| Compound | Symmetry | System | Theory | Bulk modulus K [GPa] | observed |
|---|---|---|---|---|---|
| cubic NaZn$_{3}$ | Pm$\bar{3}$m | - | DFT-PBEsol | 45 | - |
| rock-salt ScN | Fm$\bar{3}$m | - | DFT (LDA) | 229 | bulk modulus = 221 GPa (powder, synchrotron XRD in a diamond anvil cell to 53.9 GPa) |
| tetragonal PtS | P4$_{2}$/mmc | -0.5% [001] uniaxial strain | DFT-PBEsol | 152 | - |
| hexagonal Mo$_{2}$AsP | P$\bar{6}$m2 | - | DFT (r2SCAN) | 212 | - |
| tetragonal KInSe$_{2}$ | I4/mcm | - | DFT-PBEsol | 23 | - |
| orthorhombic Sn$_{3}$PbO$_{8}$ | Immm | - | DFT-PBEsol | 175 | - |
| Cu3Al2InO6 | C2/m | - | PET-OMAD-S (machine-learned potential) | 161 | - |
| B2 OsSi | - | - | PET-OMAD-S (machine-learned potential) | 286 | - |
| cubic Cs$_{4}$IBr$_{3}$ | Im$\bar{3}$m | - | DFT-PBE | 17 | - |
| trigonal MgGeN$_{2}$ | P3m1 | biaxially strained by +0.75% in the (0001) plane | DFT-PBEsol | 131 | - |
| rock-salt CaSe | Fm-3m | - | DFT-PBEsol | 52 | bulk modulus = 49 GPa (NaCl type, mean cation polyhedral modulus, equals crystal's by symmetry) |
| orthorhombic NbMo$_{3}$ | Cmmm | - | PET-OMAD-S (machine-learned potential) | 231 | - |